Computed values

Sr2Cl2BrI (No. 160) was studied in PBE, where its atomic volume equals 36 Å³ per atom.
Mg3CdH8 (Cmmm) was studied in PBEsol, where its atomic volume equals 10 Å³ per atom.
Within PBEsol, Ta2O5 (No. 65) is found to have an atomic volume of 14 Å³ per atom. In the lab, Ta2O5 (Pmmm) shows a volume of 12.73 Å³/atom (diffraction).
Hf2ZrTi2N5 (No. 12) was studied in PBEsol, where its atomic volume equals 11 Å³ per atom.
Within PBE, MgW (Cmmm) is found to have an atomic volume of 17 Å³ per atom. When MgW (P2/c) is measured, the volume is 32.58 Å³/atom (diffraction).
Within SevenNet-0 (machine-learned potential), Mg2CdZnS4 (No. 166) is found to have an atomic volume of 18 Å³ per atom.
Within r2SCAN+D3(BJ), HgPSe3 (No. 15) is found to have an atomic volume of 25 Å³ per atom. Measurements on it find a volume of 25.06 Å³/atom (diffraction).
Within Stillinger-Weber (force field), Zn4SSe2Te (No. 156) is found to have an atomic volume of 24 Å³ per atom.
Within PET-OMAD-S (machine-learned potential), Ta2Nb2CN3 (Cmm2) is found to have an atomic volume of 11 Å³ per atom.
Within PET-OMAD-S (machine-learned potential), luzonite-type InGa3P4 is found to have an atomic volume of 21 Å³ per atom.
Within GFN1-xTB (tight binding), InAlPAs (Cm) is found to have an atomic volume of 24 Å³ per atom.
Within PBE, SnSiC2 (I-42d) is found to have an atomic volume of 13 Å³ per atom.
Mg3ScAg4 (No. 229) was studied in PET-MAD-S 1.6 (machine-learned potential), where its atomic volume equals 19 Å³ per atom.
Mg2Co (No. 180) was studied in PBEsol, where its atomic volume equals 17 Å³ per atom.
Ag3Al4 (No. 160) was studied in MACE-MPA-0 (machine-learned potential), where its atomic volume equals 17 Å³ per atom.
Within PBE, Al5InGa2P2As6 (No. 6) is found to have an atomic volume of 24 Å³ per atom.
In2GaAs3 (No. 9) was studied in PBEsol, where its atomic volume equals 26 Å³ per atom.
CaBi2 (No. 63) was studied in PET-OMat-S (machine-learned potential), where its atomic volume equals 32 Å³ per atom. Experimentally, it has a volume of 30.82 Å³/atom (diffraction).
PtNiSi2 (No. 26) was studied in PBEsol, where its atomic volume equals 13 Å³ per atom.
Within r2SCAN, In2AlAs2Sb (Imm2) is found to have an atomic volume of 29 Å³ per atom.
Cu2STe (No. 99) was studied in LDA, where its atomic volume equals 18 Å³ per atom.
Within PW91, Si-I is found to have an atomic volume of 20 Å³ per atom. In experiments on it, the volume is 20.02 Å³/atom (diffraction).
Within PET-OMAD-S (machine-learned potential), HfTi3N4 (No. 221) is found to have an atomic volume of 10 Å³ per atom.
pyrite-type AuSb2 was studied in MACE-MPA-0 (machine-learned potential), where its atomic volume equals 26 Å³ per atom. Experiment gives it a volume of 24.60 Å³/atom (diffraction).
Within MACE-MPA-0 (machine-learned potential), NaCl-type BaSe is found to have an atomic volume of 37 Å³ per atom. Experiment gives it a volume of 35.94 Å³/atom (diffraction).
Within r2SCAN, Mg4AgAu3 (No. 229) is found to have an atomic volume of 17 Å³ per atom.
Within PBE, AlCu (No. 166) is found to have an atomic volume of 14 Å³ per atom. When AlCu (C2/m) is measured, the volume is 14.03 Å³/atom (diffraction).
Ga4AlPAs4 (No. 44) was studied in MACE-MPA-0 (machine-learned potential), where its atomic volume equals 23 Å³ per atom.
Within MACE-MPA-0 (machine-learned potential), TiAl3-type NbGa3 is found to have an atomic volume of 16 Å³ per atom. Experimentally, it has a volume of 15.65 Å³/atom (293 K, diffraction).
cinnabar (HgS) (P3221) was studied in PBEsol, where its atomic volume equals 23 Å³ per atom. Experimentally, it has a volume of 23.55 Å³/atom (diffraction).
Within PET-MAD-S 1.6 (machine-learned potential), InAlN2 (P3m1) is found to have an atomic volume of 13 Å³ per atom.
Within LDA, WAs (No. 109) is found to have an atomic volume of 16 Å³ per atom.